mBEEF predicts that tetragonal TaAg3 (I4/mmm) (in the TaPd3 lattice) has a calculated band-gap energy of 0.00 eV.

DFT (PBEsol) predicts that orthorhombic BaSrGa2F10 (Imm2) has a formation energy of -3.10 eV/atom.

Measurements on UCu2Si2 (I4/mmm) find an ordered moment of 2 μB (for U, neutron powder diffraction). TASK predicts that tetragonal UCu2Si2 (I4/mmm) has a mean density of states in a window of roughly ±0.2 eV centred on EF of 0.644 states/eV per atom, a spin polarization around the Fermi energy of 72.75 % and a maximum local spin moment of 2.382 μB.

PET-OMAD-S+D3(BJ) (machine-learned potential) predicts that orthorhombic RbHg2AlTe4 (I222) (remark: doubtful: it relaxed to a cell whose proportions differ from the given one's by over 8%) has a lowest optical phonon frequency at Γ (imaginary shown as negative) of 14.53 cm⁻¹.